ZrTaGaC in P-3m1 / GGA-PBEsol / volume: 15 Å³/atom
NaMgSb in P4/nmm / mBEEF / volume: 27 Å³/atom [expt.: volume 27.57 Å³/atom (diffraction)]
Y2ZnSi2 in Immm, No. 71 / GGA-PBEsol / volume: 20 Å³/atom
Mo2TiSi3 in Amm2, No. 38, +0.75% uniaxial strain along [010] / rev-vdW-DF2 / volume: 14 Å³/atom
ZrPt3Si2 in P6/mmm, No. 191 / r²SCAN / volume: 16 Å³/atom
La2NiPtSi2 in Pc, No. 7 / HSE / volume: 21 Å³/atom
NbSi4C5 in P3m1, No. 156 / GFN1-xTB (tight binding) / volume: 12 Å³/atom
Cu2InGaSe2Te2 in C2, No. 5, +1.5% biaxial strain in the (001) plane / HSE / volume: 27 Å³/atom